DFT results

compound; space group; case; theory; remark; result; lab value
ScSb3Se4Te2; R3m; -; PET-OMat-S+D3(BJ) (machine-learned potential); -; "Hill-averaged shear modulus G_H 19.95 GPa; Hill-averaged Young's modulus 50.64 GPa; Poisson's ratio (Hill) 0.269"; -
LaScB2O6; R-3; -0.75% [11-20] uniaxial strain; DFT (r2SCAN); -; mean atomic volume 11.8 A^3/atom; -
omega-phase Ti; -; -; DFT (PBEsol); without LO-TO splitting; maximum zone-center phonon frequency (no LO-TO splitting) 224 cm⁻¹; -
Co3Pt2Pd2; I4/mmm; in the unit cell of Co3Pt2Ni2; DFT (PBE); -; net magnetization 0.89 μ_B/atom; -
ordered Cd0.5Zn0.5S; P-4m2; -; PET-MAD-S 1.6+D3(BJ) (machine-learned potential); -; ΔE relative to P3m1 -18.74 meV atom⁻¹; -
NbAs; Fm-3m; -; DFT (PBEsol); -; mean atomic volume 17.7 A^3/atom; NbAs (I41md): volume = 17.39 Å³/atom (diffraction)
Mg2TiGeO6; R3; -; DFT (PBE); -; "lattice parameter a 5.063 Å; lattice parameter c 13.92 Å; D_calc 4.274 g/cm³; average nearest-neighbor distance ⟨d_NN⟩ 1.918 Å; minimum distance from Mg to its nearest neighbors 2.053 Å; maximum first-shell bond length around magnesium 2.196 Å"; -
monoclinic ZrO2; P21/c; +1.5% isotropic strain within the (001) plane; DFT (PBE); -; "total energy per atom referenced to zero strain 5.719 meV atom⁻¹; ⟨σ_∥⟩ (tension positive) 5.237 GPa"; -
B2 ScCu; -; -; DFT (r2SCAN); -; computed bandgap energy 0.00 eV; band gap = 0 eV (CsCl type, a metal, no gap)
Ge3Si; C2/m; +0.8% biaxial strain in the (100) plane; DFT (PBEsol); -; mean atomic volume 22.5 A^3/atom; -
CuAlAsCl; R3m; biaxially strained by +2.4% in the (0001) plane, cell otherwise fixed; PBEsol+U; -; computed bandgap energy 1.47 eV; -
KLaRu2O6; P4/mmm; +1.2% [001] uniaxial strain; SevenNet-0 (machine-learned potential); -; "total energy per atom referenced to zero strain 0.952 meV atom⁻¹; σ_uniaxial (tensile > 0) 2.008 GPa"; -
Ti2Ni2AlSb; R3m; +1.6% biaxial strain in the (0001) plane; DFT (PBEsol); -; mean atomic volume 16.3 A^3/atom; -
LaOs4Sb12; Im-3; -; AM05; doubtful: it includes the strain energy of another functional's geometry; formation enthalpy -0.20 eV per atom; -
BaSr2Ru3O9; P4/mmm; -3% [100] uniaxial strain; DFT (PBE); -; net magnetization 0.34 μ_B/atom; -
NbMo3N4; P63mc; at 5 gigapascals; DFT (PBEsol); -; density of states within about 0.4 eV of the Fermi energy 0.440 states/eV per atom; -
CoPtSSe; P-6m2; -; DFT (PBE); not the ground state; formation enthalpy -0.03 eV per atom; -
CrFeCoZn; F-43m; -; DFT (r2SCAN); -; net magnetization 1.84 μ_B/atom; -
Ga2Al2SbAs3; Amm2; +0.75% [010] uniaxial strain; DFT (PBEsol); -; computed minimum direct band gap 0.285 eV; -
CaOsO3; I4/mcm; -; DFT (PBE); without LO-TO splitting; maximum zone-center phonon frequency (no LO-TO splitting) 813 cm⁻¹; -
TlBiSe2; R-3m; -; r²SCAN+rVV10; -; computed minimum direct band gap 0.345 eV; -
MnCdO2; P4/mmm; -; RPBE; not the ground state; net magnetization 1.24 μ_B/atom; -
YGaAl2O6; R32; R3 order with 75% unlike pairs; MACE-MPA-0 (machine-learned potential); -; mean atomic volume 10.4 A^3/atom; -
WVMo2S8; P-6m2; -; rev-vdW-DF2; -; "density of states within about 0.4 eV of the Fermi energy 0.178 states/eV per atom; electron spin polarization in an energy window around E_F -14.21 %; maximum atom-resolved spin moment 0.646 μ_B"; -